Calculated properties

At the r2SCAN+rVV10+SOC level, In2LaN3 [P-3m1, no. 164] shows a volume of 14.3 Å³/atom.
According to PET-OMat-S (machine-learned potential), ordered Sn0.5Ge0.5Se0.75Te0.25 [Pmmm, no. 47] has a volume of 26.6 Å³/atom.
At the PBE level, Li5PS4Cl2 [Amm2] (+0.5% biaxial strain in the (001) plane) shows a volume of 19.2 Å³/atom.
At the PBE level, Ti4C3N [R-3m, no. 166] (ε_biax = -2.25% in the (0001) plane) shows a volume of 9.7 Å³/atom.
At the MACE-MPA-0 (machine-learned potential) level, MgTiO3 [R-3c] shows a volume of 10.5 Å³/atom. In experiments on MgTiO3 (R-3), the volume is 10.26 Å³/atom (diffraction).
According to PBEsol, CuPTe2 [P-4m2] has a volume of 24.7 Å³/atom.
According to PBEsol, Ga3P2As [P3m1] (+1.5% uniaxial strain along [0001]) has a volume of 21.6 Å³/atom.
At the r2SCAN level, Sc2PBr [Fmmm] (at 3 GPa) shows a volume of 20.3 Å³/atom.
According to PBE, Al2Hf5C3 [R-3m, no. 166] has a volume of 15.9 Å³/atom.
At the PBE level, ZnMg6O7 [R-3m, no. 166] (ε_biax = +0.5% in the (11-20) plane) shows a volume of 9.7 Å³/atom.
At the PBE+D3(BJ) level, SnAsBr [P3m1, no. 156] shows a volume of 27.8 Å³/atom.
At the PET-OMAD-S (machine-learned potential) level, Ni2CoHfSi4 [Pm, no. 6] (at 10 GPa) shows a volume of 12.2 Å³/atom.
At the r2SCAN+D3(BJ)-ATM level, TiSe2O6 [P21/c, no. 14] (ε_biax = -1.5% in the (100) plane) shows a volume of 13.6 Å³/atom. When unstrained TiSe2O6 (P21/c) is measured, the volume is 13.75 Å³/atom (diffraction).
At the PBEsol level, rutile SnO2 [P42/mnm] shows a volume of 12.2 Å³/atom. Measurements on it find a volume of 11.92 Å³/atom (diffraction).
According to SCAN, Li4BN2Cl [P4/mmm, no. 123] has a volume of 17.3 Å³/atom.
According to PBE, AlCoNd3S7 [P63, no. 173] has a volume of 21.7 Å³/atom.
According to SevenNet-l3i5 (machine-learned potential), CuPb2TeO6 [I4/m, no. 87] has a volume of 13.2 Å³/atom.
At the PET-OMat-S (machine-learned potential) level, Co2CTe [Pmn21] shows a volume of 13.5 Å³/atom.
According to SevenNet-l3i5 (machine-learned potential), CuPt-ordered InP0.5As0.5 has a volume of 28.0 Å³/atom.
According to GFN1-xTB (tight binding), ordered Sn0.2Ge0.2Si0.6 [R3m, no. 160] (ε_biax = +1% in the (0001) plane) has a volume of 24.7 Å³/atom.
At the MACE-MPA-0 (machine-learned potential) level, Bi-I shows a volume of 37.0 Å³/atom. In the lab, Bi (R-3m) shows a volume of 35.07 Å³/atom (78 K, diffraction).
At the PBEsol level, MoZrCaO6 [P312, no. 149] shows a volume of 13.3 Å³/atom.
According to PBE, spinel Sn3N4 [Fd-3m] has a volume of 13.5 Å³/atom.
At the GFN1-xTB (tight binding) level, In3PAs2 [Imm2, no. 44] shows a volume of 27.5 Å³/atom.